Simulation summary

crystal & symmetry & case & measured & functional & result \\
\hline
NaCuHgSiS$_{4}$ & I$\bar{4}$, No. 82 & - & - & HSE12s & computed band gap 2.03 eV \\
TiAl$_{2}$ & Cmmm, No. 65 & pressurized to 1.5 GPa & TiAl2 (Cmmm) at ambient pressure: volume = 16.09 Å³/atom (diffraction) & HSE & volume 15.5 Å³ per atom \\